Computed values

cubic Ti8CN7 (space group Fm-3m, No. 225) by r2SCAN meta-GGA => volume 9.6 A^3/atom
CaCu5-type YFe5 (space group P6/mmm) by r2SCAN meta-GGA => volume 14.9 A^3/atom; vs measured: volume = 13.90 Å³/atom (diffraction)
orthorhombic Ba4Nd2Cu6O13 (space group Pmmm, No. 47) by r2SCAN meta-GGA => volume 14.3 A^3/atom
orthorhombic Ni4B3 by r2SCAN meta-GGA => volume 8.2 A^3/atom; vs measured: volume = 8.36 Å³/atom (diffraction)
monoclinic La2RhCu (space group P21/m, No. 11) by r2SCAN meta-GGA => volume 24.4 A^3/atom
rhombohedral CdInAsS (space group R3m, No. 160) by r2SCAN+rVV10 => volume 26.7 A^3/atom
orthorhombic Ir3Zn2Si (space group Cmmm, No. 65) by r2SCAN meta-GGA => volume 13.2 A^3/atom
monoclinic Mg2Te3O8 (space group C2/c, No. 15) by r2SCAN meta-GGA => volume 14.6 A^3/atom
orthorhombic ScNi4Si (space group Cmmm, No. 65) by r2SCAN meta-GGA => volume 12.5 A^3/atom
orthorhombic Mg2CdTeSe2 (space group Cmc21, No. 36) by r2SCAN meta-GGA => volume 29.2 A^3/atom
K2CaI4 (space group Pbam) by r2SCAN meta-GGA => volume 43.5 A^3/atom
Rb2Sr(SeO4)2 (space group R-3m) by r2SCAN meta-GGA => volume 16.2 A^3/atom
rhombohedral La5Sb4S (space group R-3m, No. 166) by r2SCAN meta-GGA => volume 33.2 A^3/atom
ferroelectric RDP (rubidium dihydrogen phosphate) by r2SCAN meta-GGA => volume 13.3 A^3/atom; vs measured: volume = 13.04 Å³/atom (diffraction)
AgCrTiS4 (space group I212121) by r2SCAN meta-GGA => volume 19.2 A^3/atom
Sr5Ga6O14 (space group P21/c) by r2SCAN meta-GGA => volume 14.5 A^3/atom